GGA-PBEsol run on MnFeCo3Ni3 in P4mm finished: unit cell dimension a = 3.485 Å, cell parameter along the c axis = 6.957 Å, volumetric mass density = 9.112 g/cc, average nearest-neighbor distance = 2.447 Å
LDA run on Au2CuSn4 in C2/m, monoclinic, under an applied pressure of 1 GPa finished: electronic DOS in a window of about ±0.2 eV centered on the Fermi energy = 0.322 states/eV per atom
PBEsol+D3(BJ)+U+SOC run on Cs2Ba2AsSb in P4mm, tetragonal finished: hole conductivity effective mass (directional harmonic mean) = 0.833 m_e
MACE-MPA-0 (machine-learned potential) run on IrCo5Al2 in Amm2, orthorhombic finished: incompressibility = 174 GPa
r²SCAN run on TiPtCo2Si4 in Pm, monoclinic finished: ΔHf = -0.44 eV per atom
r2SCAN+SOC run on Mn2Co4AlGe in P4/mmm, tetragonal finished: magnetic moment per atom = 1.14 μB/atom
r²SCAN run on Ba2Cu2MnO2Se2 in I4/mmm finished: ΔHf = -1.69 eV per atom
r2SCAN+D3(BJ) run on HgB2C8N8 in P-3m1, trigonal, under an applied pressure of 0.5 GPa (remark: doubtful) finished: hole conductivity effective mass (directional harmonic mean) = 3.574 m_e
r²SCAN run on Fr2PdF5 in P4/mmm, tetragonal, biaxially strained by +0.5% in the (001) plane finished: lattice strain Δd/d0 of the (001) planes = -0.180 %
rev-vdW-DF2 run on TaMo3Te8 in Imm2, orthorhombic finished: volume = 25.5 Å³/atom
TPSS run on Ge2Bi2Se5, two-dimensional structure, biaxial strain ε∥ = +0.5% finished: effective mass of electrons = 0.12 m_e
r²SCAN run on BaSrAu3Ge4As in Pmm2, orthorhombic finished: electronic DOS in a window of about ±0.2 eV centered on the Fermi energy = 0.366 states/eV per atom
PET-OMat-S (machine-learned potential) run on In4GaAsSb4 in Imm2 (remark: without LO-TO splitting) finished: highest-frequency Γ mode without LO–TO splitting = 196 cm^-1
rSCAN run on ZrSn4S4Se6 in P3m1, trigonal finished: effective mass of electrons = 0.52 m_e
r²SCAN run on A15 Cr3Rh in Pm-3n, +3% shear strain between [110] and [001] finished: average nearest-neighbor distance = 2.360 Å, d_min(Rh–first shell) = 2.556 Å, longest Rh bond length in the first coordination shell = 2.580 Å
rMS-RPBEl run on FeCoPt6 in I4/mmm finished: magnetic moment per atom = 0.83 μB/atom
TASK run on CsKNa2Mg4As4 in I4mm, tetragonal finished: effective mass of electrons = 0.32 m_e
r²SCAN run on chalcopyrite cadmium germanium arsenide in I-42d, tetragonal, under biaxial strain of +1.5% in the (110) plane, other dimensions fixed finished: total energy per atom referenced to zero strain = 4.718 meV per atom, avg. in-plane stress (+ = tension) = 1.993 GPa
PET-MAD-S 1.6 (machine-learned potential) run on LuB2C2 in P4/mbm, tetragonal finished: volume = 9.8 Å³/atom; vs expt.: volume = 9.76 Å³/atom (diffraction)
r²SCAN run on Sr2Ir in Fm-3m, cubic finished: electronic DOS in a window of about ±0.2 eV centered on the Fermi energy = 0.887 states/eV per atom, mean magnitude of the group velocity on the Fermi surface = 3.568 10⁵ m/s
PET-OMat-S (machine-learned potential) run on chalcopyrite CuBSe2 in I-42d, tetragonal, biaxially strained by +0.5% in the (100) plane finished: volume = 17.3 Å³/atom
r²SCAN run on Pb3MnBi2O9 in P-3m1, trigonal finished: volumetric mass density = 9.575 g/cc, average nearest-neighbor distance = 2.154 Å, unit cell dimension a = 5.808 Å, cell parameter along the c axis = 7.352 Å, average distance from the Pb site to its 12 nearest neighbors = 2.942 Å
BLYP run on Na3Ba3Sb2Bi in P-62m, hexagonal finished: calculated Eg^dir = 0.707 eV
HSE06+D3(BJ) run on WSnS4 in Cm, monoclinic finished: calculated bandgap = 0.00 eV
r²SCAN run on Sr2IrPtGa4 in Amm2, orthorhombic, biaxially strained by -0.75% in the (001) plane finished: electronic DOS in a window of about ±0.2 eV centered on the Fermi energy = 0.421 states/eV per atom, total energy per atom referenced to zero strain = 1.434 meV per atom, avg. in-plane stress (+ = tension) = -1.263 GPa
r²SCAN run on InSbS2 in P4/mmm, tetragonal finished: stiffness matrix element C12 = 51.08 GPa, stiffness matrix element C44 = 11.46 GPa, longitudinal sound speed in the polycrystalline material = 4.053 km s⁻¹
rev-vdW-DF2 run on HfPtS3Te in P3m1, trigonal (remark: doubtful: the gap is so narrow that the bands may be crossed or inverted) finished: calculated bandgap = 0.13 eV
MS1 run on CaLa2O4 in Fd-3m, cubic finished: calculated Eg^dir = 4.380 eV
PET-OMat-S (machine-learned potential) run on MnCo2Al4 in R-3m, rhombohedral finished: lowest q = 0 optical phonon frequency ν_opt (minus sign if imaginary) = 143.7 cm^-1
HSE06 run on Cd2Zr3O8 in C2/m, monoclinic, biaxially strained by +0.5% in the (010) plane finished: calculated bandgap = 4.77 eV
HSE06 run on RuCo3Al4 in P4/mmm, tetragonal finished: volume = 11.7 Å³/atom
SCAN run on ScInTe2 in P-3m1, trigonal finished: ΔHf = -0.91 eV per atom